Computed values

[r2SCAN] SnU (R-3m, no. 166), +0.8% strain applied along the [0001] axis: density of states within about 0.2 eV of the Fermi level = 1.283 states/eV per atom, mean Fermi velocity = 3.263 10⁵ m/s, spin polarisation near the Fermi level = 63.75 %, largest spin moment on one atom = 2.040 μB, energy relative to the unstrained cell = 0.862 meV/atom, uniaxial stress, positive in tension = 1.407 GPa
[r2SCAN] RuZrSi (P-62m, no. 189), sheared by +3.6% between the [1-100] and [0001] axes: reflectance at 589 nm = 53.97 %, refractive index at 589 nm = 4.265, extinction coefficient at 589 nm = 3.056, refractive index at 193 nm = 1.770, extinction coefficient at 193 nm = 1.807
[PBEsol] CoFe (Pnma, no. 62): density of states within about 0.2 eV of the Fermi level = 1.129 states/eV per atom, spin polarisation near the Fermi level = -42.45 %, largest spin moment on one atom = 2.570 μB [lab value: Fe0.5Co0.5 (alloy): ordered moment 2.9 μB (for Fe, neutron diffraction)]
[r2SCAN] Fe3Cr (Pm-3n, no. 223) (remark: doubtful): bulk modulus = 141 GPa
[PET-OMAD-S (machine-learned potential)] Ga2ScY3Se6 (Cm, no. 8), +0.8% (100) biaxial strain: energy relative to the unstrained cell = 0.888 meV/atom, mean in-plane stress, positive in tension = 0.770 GPa
[HSE06+D3] SeO2 (selenium dioxide) (P212121, no. 19), sheared by +2.4% between the [100] and [001] axes: calculated smallest direct gap = 4.844 eV, hole mass (harmonic mean over directions) = 5.201 m_e, energy relative to the unstrained cell = 0.434 meV/atom, shear stress = 0.372 GPa
[PBEsol] ZrBi2Cu2O4SeS (Cmcm, no. 63): formation energy = -1.47 eV/atom
[r2SCAN] IrRuMoO6 (P-3m1, no. 164), at 2 GPa: volume = 9.7 Å³/atom
[PBEsol] VNa3Se4 (Imm2, no. 44), keeping the Ag3VSe4 lattice: mean distance to the nearest neighbour = 2.429 Å, mean distance from the Na site to its first shell of neighbours = 2.788 Å
[HSE06] InPt2 (P63/mmc, no. 194), +1% (0001) biaxial strain: density of states within about 0.2 eV of the Fermi level = 0.227 states/eV per atom, energy relative to the unstrained cell = 4.334 meV/atom, mean in-plane stress, positive in tension = 4.028 GPa
[PET-OMat-S (machine-learned potential)] SnPb4Se3Te2 (R-3m, no. 166): bulk modulus = 44 GPa
[r2SCAN+D3(BJ)] AlB3N2As2 (Pmm2, no. 25): formation energy = 0.08 eV/atom
[MS0] IrRu7 (Fm-3m): volume = 13.5 Å³/atom
[PBEsol] Co2Cu5Al (R-3m) (remark: without LO-TO splitting): highest zone-center phonon = 315 cm-1
[MACE-MPA-0 (machine-learned potential)] SrMg2Sb2O8 (P-3): shear modulus (Hill average) = 19.59 GPa, Young's modulus (Hill average) = 53.14 GPa, elastic constant C11 = 101.8 GPa, elastic constant C12 = 53.34 GPa, elastic constant C13 = 41.43 GPa, elastic constant C33 = 84.64 GPa
[rVV10] C10H6As4O4 (Fmmm), -2.4% biaxial strain in the (001) plane: density of states within about 0.4 eV of the Fermi level = 0.070 states/eV per atom, energy relative to the unstrained cell = 0.686 meV/atom, mean in-plane stress, positive in tension = -0.331 GPa
[HSE06] LiSb3O4Br2 (Amm2, no. 38), +1% (100) biaxial strain: calculated smallest direct gap = 3.404 eV, hole mass (harmonic mean over directions) = 0.909 m_e, energy relative to the unstrained cell = 1.279 meV/atom, mean in-plane stress, positive in tension = 1.129 GPa
[HSE06] lime (calcium oxide): volume = 13.8 Å³/atom [lab value: volume 13.92 Å³/atom (300 K, diffraction)]
[MACE-MPA-0 (machine-learned potential)] Ti3Co3NiPtAl2 (Cm), -2.4% uniaxial strain along [010]: volume = 13.2 Å³/atom
[HSE06] Ir4NbMg3 (I4/mmm, no. 139) (remark: doubtful: it includes the strain energy of another functional's geometry): energy relative to the P4/mmm order = 24.32 meV/atom
[PET-OMat-S (machine-learned potential)] Zn2Rh3Ba (P6/mmm, no. 191): bulk modulus = 104 GPa
[MGGAC] Rh2Pd3Pt3 (C222): calculated band gap = 0.00 eV
[MS-B86bl] CoNi2Al (P4/mmm): formation energy = -0.39 eV/atom
[PBEsol] Gd2PdAl4Si2 (I4/mmm): magnetic moment = 1.55 μB/atom